First-principles data

When La2RhPdB2N2 (C222) is calculated with DFT-r2SCAN, the V/N is 14.2 Å³ per atom. We ran DFT-HSE06 on scheelite-type barium tungstate and found that its V/N is 17.0 Å³ per atom. When Al6In2P5As3 (P3m1, no. 156) is calculated with PET-OMAD-S (machine-learned potential), the V/N is 22.5 Å³ per atom. When Ta2VSe4 (C2/m, no. 12) is calculated with PET-OMat-S (machine-learned potential), the V/N is 19.6 Å³ per atom. We ran DFT-PBEsol on Co2Nb (C2/m, no. 12) and found that its V/N is 12.3 Å³ per atom. Experimentally, Co2Nb (Fd-3m) has a volume of 12.95 Å³/atom (diffraction). We ran rVV10 on CH7P7O4 (Pc, no. 7) and found that its V/N is 14.7 Å³ per atom. We ran DFT-HSE06 on Hg3PbTe4 (R3m, no. 160) and found that its V/N is 38.2 Å³ per atom. When Ba2SOCl2 (C2, no. 5) is calculated with DFT (LDA), the V/N is 26.6 Å³ per atom. We ran EAM (force field) on CuNiAl12 (R-3) (-0.5% uniaxial strain along [11-20]) and found that its V/N is 15.9 Å³ per atom. We ran DFT-r2SCAN on AgSrTeF (P4/nmm, no. 129) and found that its V/N is 22.8 Å³ per atom. When CrNi6Pb (P4/mmm) is calculated with MACE-MPA-0 (machine-learned potential), the V/N is 12.5 Å³ per atom. We ran r2SCAN+D3(BJ) on TaWS2Se2 (Pm) and found that its V/N is 20.0 Å³ per atom. When MgSn2Pb2S5 (R3m, no. 160) (P = 8 GPa) is calculated with PET-OMAD-S (machine-learned potential), the V/N is 20.8 Å³ per atom. When delta-Al3Ni2 (P-3m1, no. 164) is calculated with DFT-r2SCAN, the V/N is 13.5 Å³ per atom. When Fe2Sb3 (R-3c, no. 167) is calculated with DFT-r2SCAN (remark: doubtful), the V/N is 20.9 Å³ per atom. We ran r2SCAN+D3(BJ) on Ta2Ti2SSe7 (P3m1, no. 156) and found that its V/N is 21.5 Å³ per atom. When Pb4S2SeTe (P3m1, no. 156) is calculated with DFT-PBEsol, the V/N is 35.3 Å³ per atom. We ran optPBE-vdW on Ga3Al2P4Bi (R3m) and found that its V/N is 23.2 Å³ per atom. When Cu2LaAs2 (P-3m1, no. 164) is calculated with MACE-MPA-0 (machine-learned potential), the V/N is 20.4 Å³ per atom. When SrMg6Al2 (P4/mmm) (+0.75% biaxial strain in the (001) plane) is calculated with vdW-DF-cx, the V/N is 24.7 Å³ per atom. When CdCu2Y2 (Immm, no. 71) is calculated with optB88-vdW, the V/N is 20.8 Å³ per atom. We ran DFT-r2SCAN on RhPtW6 (P4/mmm, no. 123) (-2% axial strain in the [001] direction) and found that its V/N is 15.5 Å³ per atom. We ran DFT-r2SCAN on arsenopyrite-type rhodium diantimonide (+1.2% axial strain in the [100] direction) and found that its V/N is 22.3 Å³ per atom. Measurements on unstrained RhSb2 (P21/c) find a volume of 21.58 Å³/atom (diffraction). We ran DFT-PBEsol on PdCuPSeS (Cmc21) and found that its V/N is 17.3 Å³ per atom. We ran PET-OMAD-S+D3(BJ) (machine-learned potential) on LaH2Cl (R-3m, no. 166) and found that its V/N is 16.2 Å³ per atom. We ran rVV10 on C5H4N2O3S2 (P-1, no. 2) ((001) plane strained biaxially by -1.2%) (remark: doubtful: the cell isn't fully relaxed) and found that its V/N is 10.8 Å³ per atom. In the lab, unstrained C5H4N2O3S2 (P-1) shows a volume of 11.38 Å³/atom (293 K, diffraction). We ran DFT-r2SCAN on titanite-type CaGe2O5 (C2/c) (at 4 GPa) and found that its V/N is 11.1 Å³ per atom. As measured, CaGe2O5 (P1) at ambient pressure has a volume of 11.28 Å³/atom (diffraction). We ran DFT-PBEsol on WRu2Ni3Al4 (P4mm) and found that its V/N is 12.6 Å³ per atom. We ran PET-OMat-S (machine-learned potential) on NiPtFe4 (P6/mmm, no. 191) ((0001) plane strained biaxially by -1%) and found that its V/N is 11.2 Å³ per atom. When sodium bismuth titanate (NaBiTi2O6) (C2/m, no. 12) is calculated with AM05, the V/N is 15.4 Å³ per atom. When Ga2InBP4 (Pm, no. 6) is calculated with DFT-PBEsol, the V/N is 19.0 Å³ per atom. We ran r2SCAN+D4 on C38H22 (P21/c) and found that its V/N is 10.3 Å³ per atom. In the lab, it shows a volume of 10.64 Å³/atom (173 K, diffraction).